First-principles data

Formula	Space group	Functional	Remark	Highest Γ-point phonon frequency [cm-1]	observed
O₇Te₃	P-1	r2SCAN+rVV10	without LO-TO splitting	822	-
scandium oxyfluoride	Imma	HSE	without LO-TO splitting	592	-
AgBr₃Pb	R3c	r2SCAN+rVV10	without LO-TO splitting	145	-
AcBiO₂Se	Cm	r²SCAN	without LO-TO splitting	454	-
CuNd₃S₇Sn	P6₃	r²SCAN	without LO-TO splitting	384	-
K3MgF5	P4/mmm	r²SCAN	without LO-TO splitting	525	-
AsITe	Pnma	r2SCAN+rVV10	without LO-TO splitting	220	-
rhombohedral lead zirconate	R3m	r²SCAN	without LO-TO splitting	560	-
BeF₆Ge₂	C2	r2SCAN+rVV10	without LO-TO splitting	808	-
thallium antimony sulfide	C2/c	r2SCAN+rVV10	without LO-TO splitting	327	-
F₆HfZn	C2/m	r²SCAN	without LO-TO splitting	663	-
CuKS₄Y₂	Cmcm	r2SCAN+rVV10	without LO-TO splitting	344	-
CaCd₂P₂	P-3m1	r2SCAN+rVV10	without LO-TO splitting	261	-
AcCl₆SnTl	P3	r2SCAN+rVV10	without LO-TO splitting	243	-
AgC4N3	Ima2	r²SCAN	without LO-TO splitting	2299	-
Li₂S₃Zr	P-1	r²SCAN	without LO-TO splitting	404	-
2H-gallium(II) sulfide	-	r2SCAN+rVV10	without LO-TO splitting	366	highest zone-centre phonon 360.6 cm⁻¹ (β, single crystal, 298 K, A1g, highest Raman-active mode, Raman scattering)
orthorhombic bismuth niobate	-	HSE	without LO-TO splitting	907	highest zone-centre phonon 894 cm⁻¹ (powder, Raman scattering at room temperature)
AgClSb₂Se₃	P2₁/m	r2SCAN+rVV10	without LO-TO splitting	208	-
Li₂O₆TiW	Pnn2	r²SCAN	without LO-TO splitting	863	-
lutetium oxychloride	P4/nmm	r2SCAN+D4	without LO-TO splitting	562	-
HMo₂NaP₄	P2₁/m	r2SCAN+rVV10	without LO-TO splitting	2079	-
Ca₂F₆Ra	Immm	HSE	without LO-TO splitting	369	-
Er₃GaS₆	Cmc2₁	r²SCAN	without LO-TO splitting	378	-
Sn2TeI2	P-3m1	r²SCAN	without LO-TO splitting	138	-
LiSnAsTe	Pca21	r²SCAN	without LO-TO splitting	331	-
Ti2O3(C4O4)	Cmmm	r2SCAN+rVV10	without LO-TO splitting	1816	-
brannerite-type zinc metavanadate	-	r2SCAN+rVV10	without LO-TO splitting	936	highest zone-centre phonon 914 cm⁻¹ (powder, Raman)
F₆LuTl	R-3	r²SCAN	without LO-TO splitting	568	-
beta-vanadyl phosphate	Pnma	r²SCAN	without LO-TO splitting	1181	-
Bi₂O₅Te	Cmc2₁	r2SCAN+rVV10	without LO-TO splitting	717	Bi2O5Te (Aem2): highest zone-centre phonon 762 cm⁻¹ (nanostructure, 20 nm, Raman)
LiCo4AlO8	F-43m	r²SCAN	without LO-TO splitting	730	-